First-principles data

1. Ga4PAs2Sb (I-4): r²SCANh mean atomic volume 23.3 Å³/atom
2. Cu3Au-type TiPt$_3$, uniaxial strain ∥ [111]: -1%: EAM (force field) mean atomic volume 15.5 Å³/atom; vs observed: unstrained TiPt3 (Pm-3m): volume 14.80 Å³/atom (diffraction)
3. Li$_2$CaMgBrCl$_5$ (P1): DFT (PBEsol) mean atomic volume 21.8 Å³/atom
4. YCuNiB$_2$C (I$\bar{4}$m2): N12 mean atomic volume 10.8 Å³/atom